| compound | symmetry | system | theory | result | experimental value |
|---|---|---|---|---|---|
| TlWSe2Cl | Pca21, #29 | - | DFT-r2SCAN | density 7.52 g/cm³; energy above competing phases 17 meV/atom; cohesive energy 4.10 eV/atom | - |
| KMoF4 | Fdd2, #43 | - | DFT-HSE06 | calculated band gap 4.13 eV | - |
| SrAg2SiS4 | I222, #23 | - | an optimally tuned hybrid with spin-orbit coupling | calculated band gap 2.21 eV | SrAg2SiS4 (tetragonal Ag2BaGeS4 type, I-42m): band gap 2.08 eV (powder, diffuse reflectance) |
| Zn2NBr | I-42d, #122 | - | DFT-HSE06 | net magnetic moment 0.00 μB/atom | - |
| Li3AgO2 | Ibam, #72 | - | TASK | calculated excess of the least direct gap over the band gap in TASK 0.35 eV | - |
| AlSeBr | P21/c, #14 | - | DFT-HSE06 | calculated least direct gap 4.61 eV | - |
| UHg2Zn2 | I4/mmm | - | DFT-PBE | density 11.57 g/cm³; cohesive energy 1.57 eV/atom; states at Fermi level 0.89 per eV per atom | - |
| AgCuIn2Te4 | I-4, #82 | - | HSEsol | calculated band gap 0.99 eV | - |
| ordered Mg0.2Hg0.8Te | I-4m2, #119 | - | DFT-HSE06 | calculated band gap 0.44 eV | - |
| Tl2VO2(AsO4) | Pmc21, #26 | - | DFT-r2SCAN | net magnetic moment 0.00 μB/atom | - |
| NaAgWO4 | P4122, #91 | - | DFT-HSE06 | volume 14.4 Å³/atom | - |
| VMo3 | Fm-3m, #225 | (331) slab | DFT-r2SCAN | surface energy 3.29 J/m2 | - |